Calculated properties

When V5Te8 (C2/m) is calculated with r²SCAN+rVV10, the magnetic moment is 0.71 μB/atom.
We ran r²SCAN on the NiTe2 (110) surface (Pa-3, No. 205) (Te-terminated, with NiTe beneath) and found that its work function is 4.72 eV. When NiTe2 (P-3m1) is measured, the work function is 4.5 eV (single crystal, (0001) face, 300 K, low-energy cutoff in two-photon photoemission).
When the NpAl2 (110) surface (Fd-3m, No. 227) (terminated by a half layer of Al, with NpAl beneath) is calculated with r²SCAN, the surface energy is 1.40 J/m2.
When the Ca3Co2O6 (001) surface (C2/c, No. 15) (O-terminated, with CaCo beneath and, on the other side, Ca-terminated, with O beneath) is calculated with r²SCAN+U, the mean surface energy is 1.29 J/m², the filled surface states above valence top is 0.63 eV and the mean tensile surface stress averaged over directions is -0.8 N/m.
When the GaAlAsP (01-18) surface (R3m, No. 160) (GaAlAsP-terminated, with GaAlAsP beneath, from the bulk band edges) is calculated with r²SCAN, the ionization potential is 5.51 eV.
We ran r²SCAN on the Nb5AlSn2 (101) surface (I4/mcm, No. 140) (Nb-terminated, with Sn beneath) and found that its tensile surface stress averaged over directions is 1.5 N/m.
We ran r²SCAN on ordered Sn0.75Ge0.25O2 (Immm, No. 71) and found that its volume is 11.4 Å³/atom.
We ran DD-RSH-CAM on a selenium monovacancy in BaIn2Se4 (Fddd, No. 70) (site 32h at 0.0 0.25 0.66) (remark: further charges may be stable) and found that its transition level above valence band (+2/0) is 1.67 eV, its transition level below conduction band (+2/0) is 1.54 eV, its transition level above valence band (0/-1) is 2.87 eV, its transition level below conduction band (0/-1) is 0.34 eV, its transition level above valence band (-1/-2) is 3.09 eV and its transition level below conduction band (-1/-2) is 0.11 eV.
We ran r²SCAN+rVV10 with HSE06 band edges on an oxygen monovacancy in C13H20N2O (P-1, No. 2) (remark: further charges may be stable) and found that its transition level above valence band (0/-1) is 3.17 eV and its transition level below conduction band (0/-1) is 2.11 eV.
We ran r²SCAN on the (101) surface of La4ZnGa3 (I4/mmm) (ending in Zn over La) and found that its work function is 3.35 eV.
We ran r²SCAN+rVV10 on NaTcCl5 (C2/c, No. 15) and found that its volume is 23.9 Å³/atom.
We ran r²SCAN on a randomly mixed alloy of Hf2Si0.5Ni0.5 (I4/mcm, No. 140) and found that its mean nearest neighbour distances (Hf–Si) is 2.77 Å, its mean nearest neighbour distances (Hf–Ni) is 2.75 Å, its mean nearest neighbour distances (Si–Si) is 2.66 Å, its mean nearest neighbour distances (Si–Ni) is 2.60 Å and its mean nearest neighbour distances (Ni–Ni) is 2.55 Å.
We ran r²SCAN with HSE06 band edges on Sr vacancy in SrCa4O5 (C2/m) (in the growth that favours it most) and found that its formation energy with Fermi level at valence band top (charge +2) is 3.48 eV, its formation energy with Fermi level at valence band top (charge +1) is 3.62 eV, its formation energy with Fermi level at valence band top (charge -1) is 4.13 eV and its formation energy with Fermi level at valence band top (charge -2) is 5.45 eV.
We ran r²SCAN+rVV10 on the (111) surface of La3InTe6 (Cmc21) (ending in La over Te, from the bulk band edges) and found that its ionization potential is 5.14 eV.
When a neutral carbon monovacancy in C14H8Cu2N6O (C2/c, No. 15) (site 8f at 0.24 0.24 0.17, C-rich) is calculated with r²SCAN+rVV10, the change of net moment is 0.0 μB.
When a barium monovacancy in BaZrO3 (I4/mcm, No. 140) is calculated with HSE06, the transition level above valence band (+2/+1) is 0.45 eV and the transition level below conduction band (+2/+1) is 4.24 eV.
We ran r²SCAN on the CoRh2Se4 (20-1) surface (C2/m, No. 12) (Se-terminated, with Rh, Se and Co beneath) and found that its moment within spheres of topmost atoms (Co) is 2.13 μB.
When the (001) surface of YNiGe (Pnma) (ending in half a plane of Y over Y) is calculated with r²SCAN, the work function is 2.85 eV.
When the (0001) surface of BaPtTaO6 (P312) (ending in half a plane of Ba over 3 O) is calculated with r²SCAN, the moment within spheres of topmost atoms (Pt) is 0.31 μB.
When interstitial lithium in CuC2N3 (Cmcm, No. 63) is calculated with r²SCAN+rVV10 with HSE06 band edges (remark: further charges may be stable), the unpaired electrons (charge +1) is 0.00 and the unpaired electrons (charge 0) is 1.
When CaMo2O4 (Fd-3m) is calculated with r²SCAN+U, the magnetic moment is 0.00 μB/atom.
When a strontium–tantalum defect pair (Sr(Hf)–Ta(Hf)) in baddeleyite-type HfO2 is calculated with r²SCAN (remark: the host may rearrange around Sr_Hf–Ta_Hf(+1)), the transition level above valence band (+1/0) is -0.32 eV.
When the (10-14) surface of GaF3 (R-3c) (ending in F over GaF) is calculated with r²SCAN, the outer atoms move out from slab middle (F) is 0.45 Å.
When carbon at the germanium position in half-Heusler TiPtGe (F-43m, No. 216) is calculated with r²SCAN with HSE06 band edges (remark: further charges may be stable), the zero phonon line (hole capture at charge -4) is 1.21 eV, the relaxation energy (hole capture at charge -4) is 0.09 eV, the mean phonon energy (hole capture at charge -4) is 35 meV, the lower bound on the Huang Rhys factor (hole capture at charge -4) is 2.7, the classical barrier to nonradiative capture (hole capture at charge -4) is 3.29 eV and the emission peak if radiative (hole capture at charge -4) is 1.12 eV.
When the (010) surface of Sr2SnS4 (Ama2) (ending in half a plane of Sr over S) is calculated with r²SCAN+rVV10, the outer atoms move out from slab middle (Sr) is -0.55 Å.
When a self-trapped hole (STH) in ordered Hg0.125Cd0.875Te (F-43m, No. 216) is calculated with r²SCAN+rVV10 (remark: no self-trapped carrier was found), the trapping energy is 0.00 eV.
When interstitial hydrogen in CuNbO3 (C2/m, No. 12) is calculated with HSE06, the transition level above valence band (+1/0) is 1.63 eV and the transition level below conduction band (+1/0) is 0.58 eV.
We ran r²SCAN on the (112) surface of CaH2P2O7 (C2/c) (ending in H over O, O, O and H, from the bulk band edges) and found that its electron affinity is 1.58 eV.
When interstitial H in TbTaO4 (C2/c) is calculated with r²SCAN with HSE06 band edges (remark: 4f levels left out), the transition level above valence band (+1/-1) is 4.03 eV and the transition level below conduction band (+1/-1) is 1.67 eV.
We ran HSE06 on a nitrogen–hydrogen defect pair (N(O)–H(i)) in β-Ga2O3 (C2/m, No. 12) and found that its metastable transition level above valence band (+4/+3) is 0.60 eV, its metastable transition level below conduction band (+4/+3) is 3.58 eV, its metastable transition level above valence band (+2/+1) is 1.35 eV, its metastable transition level below conduction band (+2/+1) is 2.84 eV, its metastable transition level above valence band (+1/0) is 0.98 eV and its metastable transition level below conduction band (+1/0) is 3.20 eV.
When nickel at the copper position in roterbärite (BiCuPdSe3) (in the growth that favours it most) is calculated with r²SCAN with HSE06 band edges (remark: further charges may be stable), the formation energy with Fermi level in mid gap is 0.27 eV.
When the tetragonal Rh2CoSb (101) surface (terminated by a half layer of Sb, with Rh beneath) is calculated with r²SCAN, the moment within spheres of topmost atoms (Co) is 2.23 μB.